Crystal	Space group	Case	Theory	Result	measured
Y4In4O11	P1, #1	-	r2SCAN+rVV10	bulk modulus B_0 145 GPa	-
SrEr2O4	Pnma, #62	-	DFT (r2SCAN)	bulk modulus B_0 131 GPa	-
ZnSbO2Cl	P21/m	-	hybrid DFT (HSE06)	theoretical direct band gap 4.26 eV	-
SrRhBi	Pnma, #62	(010) facet	DFT (r2SCAN)	work function φ 3.23 eV	-
Cd2AsI	I-42d	temperature: 300	Boltzmann equation in r2SCAN	κ_l,avg (300 K, phonon BTE, r2SCAN) 0.60 W/m-K; κ_lat along the lowest-conductivity axis (T = 300 K, BTE, r²SCAN) 0.59 W/m-K; ratio of κ_L in the most conductive direction to that in the least conductive at 300 K (Boltzmann transport, r²SCAN) 1.05; ⟨Γ/ω⟩ (phonon BTE, r2SCAN, 300 K) 7.10 %; ratio of coherence conductivity κ_c to total lattice thermal conductivity κ_L at 300 K (BTE with the r2SCAN functional) 20.00 %	-
Ti10In3Sb3	P-62m, #189	-	DFT (r2SCAN)	bulk modulus B_0 113 GPa	-
CaSiO3-walstromite	-	-	DFT (r2SCAN)	aa component of the lattice thermal conductivity tensor at 300 K (BTE with r2SCAN force constants) 2.80 W/m-K; lattice thermal conductivity along the b axis at 300 K (BTE, r2SCAN) 2.76 W/m-K; phonon thermal conductivity along the c axis at 300 K from r2SCAN Boltzmann transport calculations 2.75 W/m-K; Λ_50 at 300 K (phonon BTE, r2SCAN) 17.6 nm; r2SCAN-BTE orientationally averaged lattice thermal conductivity at 300 K in the isotopically pure limit 2.92 W/m-K; four-phonon contribution to the total scattering rate of heat-carrying phonons at 300 K (BTE, r2SCAN) 7.2 %	thermal conductivity 2.6 W/(m K) (wollastonite, ceramic), thermal conductivity 4.03 W/(m K) (wollastonite, polycrystal, 298 K)
InGa2Sb3	Cc	-	r2SCAN+rVV10	bulk modulus B_0 52 GPa	-
V3Mo	Fm-3m	-	DFT (r2SCAN)	V/N 13.9 Å^3/atom	-
NiMnF6	R-3, #148	start: r²SCAN	spin-polarised G₀W₀@r2SCAN (with r2SCAN+U's spin-orbit coupling added)	spin–orbit-corrected G₀W₀(r²SCAN) bandgap 3.82 eV; CBM exchange splitting Δ_ex (G₀W₀/r²SCAN + SOC) 0.38 eV; position of the lowest empty d state relative to the CBM from r²SCAN-based G₀W₀ with spin-orbit coupling 0.00 eV	-
As4S5	P2_1/m, #11	-	PBEsol, with HSE06's band energies	acoustic scattering fraction of the p-type resistivity ρ_ac/ρ (nearest 5%) 20 %; momentum scattering time of holes 7 fs; hole mobility along the highest-mobility axis (full matrix elements) 10 cm2/V·s; p-type Seebeck coefficient magnitude predicted by that model for 10¹⁸ carriers/cm³ 580 uV/K; m*_DOS,h (HSE06 bands) 3.16 mₑ; hole mobility weighted by the density-of-states effective mass to the power 3/2 37 cm2/V·s	-
BaBi2O6	P-31m, #162	gap: HSE06, wavelength: 589, thickness: 500	r2SCAN with independent particles and HSE06's gap, at long wavelengths	index of refraction n(λ → ∞) at the independent-particle level 1.97; long-wavelength birefringence in the independent-particle approximation 0.064	-
KV(HPO4)(PO4)	Pc, #7	-	r2SCAN+U	formation enthalpy -2.31 eV per atom	-
Bi3InO6	R-3	-	hybrid DFT (HSE06)	theoretical direct band gap 3.42 eV	-
Mg2CdO3	Immm, #71	-	hybrid DFT (HSE06)	theoretical direct band gap 4.20 eV; density 5.42 g/cm3	-
Mo2AlC MAX phase	-	-	DFT (r2SCAN)	bulk modulus B_0 209 GPa	-
AgSbTe	Pnma, #62	(201) facet	DFT (r2SCAN)	work function φ 4.50 eV	-
Mg2Ga2Te2S3	P-3m1, #164	-	r2SCAN+rVV10	formation enthalpy -1.03 eV per atom	-
CdSbP	P3m1, #156	-	DFT (r2SCAN)	width of the photon-energy range with indefinite permittivity 0.00 eV; C* 4; L* 87; colour coordinate a* 3; b* value 3; smallest eigenvalue of the plasma frequency tensor 5.75 eV	-
Sc2SiTe	Cmcm	(010) surface	DFT (r2SCAN)	E_surf 0.10 J/m2	-
Sr3MoO6	P2_1/c, #14	-	hybrid DFT (HSE06)	net magnetization 0.00 μB per atom	-
Ag2CuMnO4	P2/m, #10	-	r2SCAN+U	theoretical direct band gap 0.86 eV	-
HfSnO4	Cmmm, #65	-	HSEsol	formation enthalpy -2.73 eV per atom	-
BaNi2(AsO4)2	R-3, #148	-	r2SCAN+U	V/N 12.9 Å^3/atom	volume 12.82 Å³/atom (diffraction)
Sc3ZrCu2	P4/mmm, #123	-	Meep, on r2SCAN+rVV10	ER of the wire-grid polarizer (WGP) at 248 nm 23.9 dB; transmittance of the wire-grid polariser at a wavelength of 248 nm 45 %	-
ScZr4N	C2/c, #15	(110) facet	DFT (r2SCAN)	work function φ 3.04 eV	-
Hf3ZnN	Cmcm, #63	(010) facet	DFT (r2SCAN)	work function φ 4.55 eV	-
LuCuS2	P3m1, #156	-	HSE06, on the structure from r2SCANh, of the electrons alone, at long wavelengths	HSE06 refractive index 2.576; birefringence at the HSE06 level 0.053	-
GaAlSb2	P-4m2, #115	-	r2SCAN, without spin-orbit coupling, over all directions	effective mass of electrons 0.14 mₑ	-
InTe	P63/mmc	temperature: 600, bands: hse06, carriers: holes, doping: 19	phonons at Γ and the response to a field (r2SCAN+rVV10)	DC dielectric constant specified in the AMSET settings 10.4; effective polar-optical-phonon (POP) energy 21 meV	-
CuC2NH5I	C2/c	-	BSE on r2SCAN	N K-edge XLD 5.28 Mb; energy of the first N K-edge peak below the conduction band minimum (BSE) -1.3 eV	-
Bi2Se	P-3m1, #164	(10-14) facet	r2SCAN+rVV10	E_surf 0.38 J/m2	-